Computed values

* La2MgZrO6 (R-3): r²SCAN, of the electrons alone, at long wavelengths refraction index 2.108, Δn 0.106
* CaMgCd (Pnma): r²SCAN, from the optical spectrum ωp,intra 4.44 eV
* ZrNbP (Pnma): r²SCAN formation enthalpy -1.20 eV atom⁻¹
* CsTlTe (P63mc): PBE formation enthalpy -0.67 eV atom⁻¹
* LiReO4·H2O (P-1): r²SCAN formation enthalpy -1.67 eV atom⁻¹ [observed: LiReO4(H2O) (phase not stated): formation enthalpy -324.9 kcal/mol, or -1.565 eV/atom (298 K)]
* Ba3IrN3 (P63/m): r²SCAN+rVV10 largest local moment 0.18 μ_B, μ0M 0.00 T, unsigned degree of spin polarisation at EF 0.0 %
* β-SbO2 (C2/c): HSE06 theoretical band gap Eg 3.50 eV [observed: SbO2 (phase not stated): optical gap 2.95 eV (UV spectroscopy)]
* CaCN2 (R-3m): PBEsol, at 300 K with vibrations V(300 K) from PBEsol including phonons 14.46 Å^3/atom [observed: volume 14.54 Å³/atom (diffraction)]
* NaGeBrF2 (P21/m): r²SCAN magnetic moment per atom 0.00 μ_B/atom
* Ni3In2Ga (P6/mmm): r²SCAN line resistivity at 8 nm linewidth and 300 K (square cross-section, r2SCAN) 7.9 uOhm cm
* CuF2 (P21/c): r²SCAN largest local moment 0.76 μ_B, μ0M 0.00 T, energy of the lowest non-ferromagnetic order relative to the ferromagnetic state -14 meV per magnetic atom [observed: CuF2 (monoclinic distorted rutile, P21/c): ordered moment 0.75 μB (for Cu, neutron powder diffraction)]
* Os2Ir3PtBe3 (I4mm): r²SCAN crystal density 18.19 g cm⁻³, cohesive energy 6.49 eV atom⁻¹, density of states at the Fermi level 0.519 per eV per atom
* W2Ga5 (P4/mbm): r²SCAN+rVV10 current spin polarization P (majority minus minority) 0.0 %, r.m.s. velocity on the Fermi surface 4.03 10⁵ m/s, minimum plasma frequency over all directions 3.03 eV, ρλ 19.8 10⁻¹⁶ Ω m², ρ × λ (best axis) 17.1 10⁻¹⁶ Ω m², ρ × λ (worst-case axis) 21.6 10⁻¹⁶ Ω m²
* NaBa2AuO4 (P4/mmm): r²SCAN magnetic moment per atom 0.00 μ_B/atom
* MnRhAs (P-62m): r²SCAN r.m.s. velocity on the Fermi surface 2.48 10⁵ m/s, squared plasma energy (ħω_p)² of the majority spin channel less that of the minority channel 0.0 eV²
* NbS2Cl2 (C2/m): r²SCAN+D4 crystal density 3.44 g cm⁻³, formation energy with respect to competing phases -56 meV atom⁻¹ [observed: density 3.45 g/cm³ (monoclinic, X-ray density)]